First-principles data

rutile tin dioxide (space group P4$_2$/mnm), +3% biaxial strain in the (001) plane, other dimensions held; PET-MAD-S 1.6 (machine-learned potential) (remark: without LO-TO splitting); highest phonon wavenumber at q = 0 (without LO–TO splitting): 691 cm^-1; vs lab value: unstrained SnO2 (rutile, P42/mnm): highest zone-centre phonon = 779.2 cm⁻¹ (powder, Raman)
MgCu$_3$O$_4$ (space group Cm); SevenNet-0 (machine-learned potential) (remark: without LO-TO splitting); highest phonon wavenumber at q = 0 (without LO–TO splitting): 512 cm^-1